First-principles data

When inverse spinel Mg2TiO4 (Imma, orthorhombic) (+1.5% biaxial strain in the (001) plane) is calculated with GGA-PBEsol, the computed E_gap is 2.69 eV.
We ran DFT-LDA on CsNiRhCl6 (P-31m, trigonal) (+4.5% shear strain between [11-20] and [1-100]) and found that its magnetization M is 0.22 μB/atom.
We ran r2SCAN meta-GGA on Ta3B4 (Immm, orthorhombic) (-1.5% uniaxial strain along [001]) and found that its length of lattice vector a is 3.142 Å, its lattice parameter b is 3.306 Å, its unit cell dimension c is 13.81 Å, its ρ is 13.57 g/cm³, its average nearest-neighbour interatomic distance is 2.054 Å and its shortest B–neighbor distance in the first coordination shell is 1.773 Å. As measured, Ta3B4 (Immm) has a = 3.133 Å (on the paper's own axes). As measured, unstrained Ta3B4 (Immm) has a density of 13.6 g/cm³ (given as specific gravity).
We ran GGA-PBEsol on TaGeAs (P4/nmm, tetragonal) and found that its density of states N(E) averaged over approximately E_F ± 0.2 eV is 0.268 states/eV per atom.
We ran PET-OMat-S (machine-learned potential) on Sc2GeO5 (C2/c, monoclinic) (+1% uniaxial strain along [010]) and found that its mean atomic volume is 13.1 Å^3/atom. Experiment gives unstrained Sc2GeO5 (C2/c) a volume of 12.69 Å³/atom (diffraction).
We ran r2SCAN meta-GGA on ZnSe (R3m, rhombohedral) (+0.5% biaxial strain in the (0001) plane) and found that its mean atomic volume is 22.9 Å^3/atom. In experiments on unstrained ZnSe (F-43m), the volume is 22.55 Å³/atom (diffraction).
When Ti2Ta5 (R-3m, rhombohedral) is calculated with DFT-LDA, the computed E_gap is 0.00 eV.
We ran PET-OMat-S (machine-learned potential) on Lu3HfZn2Al6 (R3m) and found that its ΔH_f is -0.44 eV per atom.
We ran rev-vdW-DF2 on TaPt2Se4Te2 (Cm, monoclinic) and found that its computed E_gap is 0.00 eV.
When Lu2ZrTaN4 (P2/m) is calculated with SevenNet-0 (machine-learned potential), the modulus of rigidity (Hill average) is 93.43 GPa, the modulus of elasticity (Hill average) is 246.1 GPa, the polycrystalline Poisson's ratio ν (Hill average) is 0.317, the longitudinal acoustic velocity (polycrystalline average) is 5.495 km s⁻¹, the polycrystalline transverse sound velocity is 2.845 km s⁻¹ and the Debye temperature from elastic constants is 411.9 K.
When Ba3SnO5 (P-43m) is calculated with evGW0@r²SCAN, the computed E_gap is 2.92 eV.
When C7H3F2As (P21/m, monoclinic) (at 2 GPa) is calculated with HSE06+BSE, the exciton binding energy (lowest direct state) is 1.274 eV and the E_opt (first bright exciton) is 2.242 eV.
We ran DFT-LDA on Nb4Mo3Ni2 (P-3m1, trigonal) and found that its density of states N(E) averaged over approximately E_F ± 0.2 eV is 1.140 states/eV per atom.
When LiIn3Sb2Te2 (P-4m2, tetragonal) is calculated with SCAN+rVV10, the mean atomic volume is 33.5 Å^3/atom.
When BaVAs2O8 (C2/m, monoclinic) (at 10 GPa) is calculated with PBEsol+DMFT, the computed E_gap is 0.70 eV.
When RhNi3Cu4 (I4/mmm, tetragonal) is calculated with r2SCAN meta-GGA, the density of states N(E) averaged over approximately E_F ± 0.2 eV is 1.147 states/eV per atom, the spin polarization near E_F is -71.27 % and the maximum site-projected spin moment is 0.714 μ_B.
When YGeNO2 (Imma) is calculated with SevenNet-l3i5+D3(BJ) (machine-learned potential), the ΔH_f is -1.88 eV per atom.
We ran rev-vdW-DF2 on C22H8NiO6S12 (P21/c, monoclinic) (remark: doubtful: the result may have an error that comes from the set-up or the analysis) and found that its m_e* is 2.17 m₀.
When C20Cl14N4 (P-1) (at 3 GPa) is calculated with r2SCAN meta-GGA, the m_e* is 1.88 m₀.
We ran HSE06 hybrid DFT on Mn5B2 (C2/c, monoclinic) and found that its density of states N(E) averaged over approximately E_F ± 0.4 eV is 0.310 states/eV per atom, its spin polarization near E_F is -32.48 % and its maximum site-projected spin moment is 3.798 μ_B.
We ran GGA-PBEsol on Y3O2 (R-3m, rhombohedral) (on the lattice of Y3N2) and found that its elastic tensor component C44 is 34.84 GPa, its polycrystalline Poisson's ratio ν (Hill average) is 0.271, its longitudinal acoustic velocity (polycrystalline average) is 5.103 km s⁻¹, its polycrystalline transverse sound velocity is 2.861 km s⁻¹ and its Debye temperature from elastic constants is 361.7 K.
When V3Mo2Cr4 (P-3m1) is calculated with r2SCAN meta-GGA, the computed E_gap is 0.00 eV.
When MgMn2C (R3m, rhombohedral) is calculated with GGA-PBEsol, the ΔH_f is -0.02 eV per atom.
We ran DFT-LDA on Hf3Zr2TaN6 (P3m1, trigonal) and found that its density of states N(E) averaged over approximately E_F ± 0.4 eV is 0.284 states/eV per atom.